We ran r2SCAN+SOC on the (101) facet of TiSb2 (titanium diantimonide) (I4/mcm) (10.8 Å thin film) and found that its vacuum work function is 4.3 eV.
We ran r2SCAN on the (11-20) surface of LiGaTe2 (R3m) (6.6 Å film) and found that its ionisation energy is 5.7 eV.
When the point defect V_Mg⁰ in MgZn3O4 (Amm2) (32-site supercell) is calculated with LDA, the net spin magnetic moment per cell is 1.958 μB and the largest single-site spin moment (m_max) is 0.254 μB.
When a two-dimensional structure of WMoS2Te2 is calculated with PBE (remark: doubtful), the electron affinity is 4.7 eV.
We ran PET-OMat-S+D3(BJ) (machine-learned potential) on PbSb2O6-type strontium metaantimonate and found that its average volume per atom is 15 A^3/atom. In the lab, it shows a volume of 14.35 Å³/atom (294 K, diffraction).
When the (010) surface of CrZn2Te3 (Imm2) (13.2 Å film) is calculated with PBE, the magnetic moment is 0.7 μB per atom.
We ran PBE on the point defect Al_Zn in Mg4CdZnO6 (P-3m1) (sublattice concentration 1/4) and found that its calculated largest eigenvalue gap in the neighborhood of the Fermi level is 2.183 eV and its calculated gap between the highest occupied and lowest unoccupied levels is 0.000 eV.
When the (111) fcc silver surface (18.7 Å thin film) is calculated with r2SCAN, the density of electronic states g(E) within roughly 0.2 eV on either side of the Fermi level is 0.262 states/eV per atom.
When Hf3GeSi2N8 (Pm) is calculated with PBEsol, the directionally averaged hole effective mass (harmonic mean) is 1.667 m₀.
We ran PBEsol on a (0001)-cut slab of Co (cobalt) (ca. 12 Å thick, outermost cobalt exchanged for ruthenium) and found that its calculated bandgap energy is 0.0 eV.
We ran r2SCAN on the (11-20) Hg2Zn3S5 surface (R3m) (5.9 Å thin film) and found that its surface energy σ is 0.4 J m⁻².
When the (001) rock-salt sodium fluoride surface (Fm-3m) (13.9 Å thin film) is calculated with HSE06@PBE, the electron affinity is 0.9 eV.
We ran r2SCAN on the (100) surface of Cd4HgTe5 (Imm2) (9.2 Å film) (remark: doubtful: it includes the strain energy of another functional's geometry) and found that its surface energy σ is 0.2 J m⁻².
We ran MACE-MPA-0 (machine-learned potential) on TiO2 (titanium dioxide) (P3121) and found that its average volume per atom is 20 A^3/atom. Experimentally, TiO2 (P42/mnm) has a volume of 10.39 Å³/atom (diffraction).
We ran r2SCAN+D3(BJ) on Sn3Si2GeO12 (P2) (remark: doubtful: it includes the strain energy of another functional's geometry) and found that its mixing energy relative to SnSiO4 and SnGeO4 in the P2 structure is 3.411 meV per atom.
We ran LDA on Ta2WCN2 (Pm) and found that its density of electronic states g(E) within roughly 0.4 eV on either side of the Fermi level is 0.165 states/eV per atom.